First-principles data

Compound  Space group  System  Method  Result  experimental value
KIrGe4  I4/mcm, #140  -  r²SCAN  net magnetic moment 0.00 μB per atom  -
Pt2Si  I4/mmm  compare: elements  PBE  volume in PBE 15.80 Å³ per atom; formation energy in PBE -0.717 eV per atom  volume = 15.49 Å³/atom (diffraction), formation enthalpy = -190 kJ/mol, or -0.64 eV/atom (298.15 K, calorimetry)
cesium tetraiodomercurate  P2_1/m, #11  -  r²SCAN+rVV10  net magnetic moment 0.00 μB per atom  -
alpha-strontium metatantalate  -  -  r²SCAN  formation energy -3.30 eV per atom  -
NaLiSiF6  P312  -  an optimally tuned hybrid  computed band gap 14.22 eV  -
Lu2C  R-3m, #166  -  r²SCAN+rVV10  formation energy -0.50 eV per atom  -
KTlCl4  I-4, #82  -  r²SCAN+rVV10  formation energy -1.36 eV per atom  -
LiFe(AsO4)F  P-1, #2  -  r²SCAN+U  largest atomic moment 4.06 μB; magnetisation 0.00 T; lead of parallel spins over the best other order -36 meV per magnetic atom  -
Sb2O3  Cmc21  -  r²SCAN+D4  strongest infrared line 158 cm⁻¹; strength of the strongest infrared line 2403 km/mol per formula unit; strength per volume of all the infrared lines 54.12 km/mol per Å³; highest vibration at Γ, without the longitudinal shift 748 cm⁻¹  Sb2O3 (Pccn): highest zone-centre phonon = 683.3 cm⁻¹ (powder, Raman)
ScMnNi4  Cmmm, #65  -  r²SCAN  density 7.06 g/cm³; energy above competing phases 81 meV/atom; cohesive energy 4.60 eV/atom; states at Fermi level 0.56 per eV per atom  -
ScNiAl  P-62m, #189  -  r²SCAN  volume 15.7 Å³ per atom  -
V2WO8  Cm, #8  -  r²SCAN  net magnetic moment 0.00 μB per atom  -
TiV2O5  C2/c  -  r²SCAN  largest atomic moment 1.38 μB; magnetisation 0.00 T; lead of parallel spins over the best other order -1 meV per magnetic atom  -
Th2PtSi3  C2221  -  r²SCAN  formation energy -1.05 eV per atom  -
La2Ni4Zn3  R-3m, #166  -  PBE  bulk modulus 93 GPa  -
manganese(II) bromide  P-3m1, #164  -  r²SCAN+U  largest atomic moment 4.58 μB; magnetisation 0.00 T; lead of parallel spins over the best other order -1 meV per magnetic atom  ordered moment = 5 μB (CdI2 type, for Mn)
Na3CoH6  P2_1/c, #14  -  PBE  density 2.21 g/cm³; energy above competing phases -99 meV/atom; cohesive energy 2.40 eV/atom  -
CsYZnTe2S  Cmcm, #63  -  r²SCAN  volume 32.8 Å³ per atom  -
LiV3O6  Pnnm, #58  -  r²SCAN  density 4.60 g/cm³; energy above competing phases 93 meV/atom; cohesive energy 5.81 eV/atom; states at Fermi level 0.31 per eV per atom  -
Cs2CrTiCl6  P2/c, #13  -  r²SCAN+U  volume 28.9 Å³ per atom  -
Hf(SO3)2  P2_1/c, #14  -  r²SCAN  density 4.27 g/cm³; energy above competing phases 61 meV/atom; cohesive energy 5.29 eV/atom  -
Mg4Cr3O13  P-43m, #215  -  r²SCAN+U  volume 26.9 Å³ per atom  -
MoFeSi  Pnma, #62  -  r²SCAN  formation energy -0.30 eV per atom  -
Tl2MgF6  Imma, #74  -  r²SCAN  volume 17.6 Å³ per atom  -